DFT results

Crystal, Space group, Method, Theoretical energy gap [eV], measured
cubic perovskite SrVO3, -, HSE, 1.3, -
Al2SbAs, P-4m2, DD-r2SCANH with spin-orbit coupling, 1.6, -
Ag2HgSnSeS3, Cm, HSE, 0.8, -
In6Sb2As3P, P1, HSE, 0.6, -
Sr29La2O32, Cmmm, HSE, 4.5, -
AgCuBeSiTe4, I-4, HSE06+D3, 0.8, -
PtSbI, P21/m, HSE, 0.1, -
BiHf3Si3BO16, P-4m2, HSE, 2.1, -
RbGa3Te4, Cm, HSE, 1.4, -
Nb6I13F, Aea2, HSE, 1.0, -
Fe(SCN)2, C2/m, HSE, 2.9, "band gap = 3.2 eV (powder, diffuse reflectance)"
ordered Sr2Ag3Hg0.5Cd0.5As3O12, P1, r2SCANh, 2.1, -